Benchmark for Cu2C2N3H2Br2 (C2/c)

Volume. Calculations give 14.52 Å³/atom with r²SCAN. Experiment gives 14.21 Å³/atom (90 K, diffraction).